Computed values

Ti4N4SO (Cm) by DFT (PBE) → conduction-band effective mass 1.01 m_e
CNTi₄ (Cmmm, no. 65), neutral titanium monovacancy (next to 1 C and 2 N), 24-atom cell by DFT (PBE) → electronic DOS in a window of about ±0.4 eV centered on the Fermi energy 0.672 states/eV per atom
Pd4Se3O (I-42m) by DFT-LDA (remark: doubtful) → electronic DOS in a window of about ±0.4 eV centered on the Fermi energy 0.571 states/eV per atom
NO₂SrTa (Pmc2₁, no. 26), (010) slab, 23.0 Å film by DFT (PBEsol) → average nearest-neighbor distance 2.052 Å, distance between the top and bottom atomic planes of the slab 22.06 Å, min. internuclear distance 1.787 Å
AgAuMg₂Zn₂ (P6̄m2, no. 187), substitutional aluminum on the zinc site (next to 3 Au), 1 in 12 by DFT (PBE) → cell length a 4.530 Å, c-axis length 5.952 Å, mean distance between the dopant and its 3 nearest neighbours 2.569 Å, atomic volume change ΔΩ/Ω0 0.587 %
hcp yttrium, (101̄0) slab, 9.3 Å film by DFT (PBE) (remark: doubtful: it includes the strain energy of another functional's geometry) → specific surface energy 1.0 J/m^2
LaB5C (P4mm), (110) surface, 5.9 Å film by r2SCAN+SOC → conduction band minimum below the vacuum level 4.4 eV
NbSe₈TaW₂ (P6̄m2, no. 187), neutral tantalum self-interstitial, 36-atom cell by PBE+D3(BJ) → max. displacement of host atoms 1.494 Å
ilmenite-type zinc metastannate (R3̄, no. 148), (0001) slab, 4.7 Å film by PBEsol+D3(BJ) (remark: doubtful: it includes the strain energy of another functional's geometry) → specific surface energy 1.0 J/m^2
S₅SeTh₂ (Pm, no. 6), free-standing 2D crystal, 2 layers by r2SCAN+rVV10 → directionally averaged hole effective mass (harmonic mean) 0.795 m_e
PZT 50/50 (Pb₂ZrTiO₆) (P4mm, no. 99), neutral oxygen monovacancy (next to 1 Ti), 30-atom cell by DFT (PBE) → average outward displacement of the defect's nearest neighbors 0.527 Å, max. displacement of host atoms 0.782 Å
rock-salt lead selenide, (001) slab, 12.5 Å film by rSCAN → calculated electronic band gap 1.3 eV [measured: bulk PbSe (Fm-3m): band gap 0.27 eV (powder, diffuse reflectance)]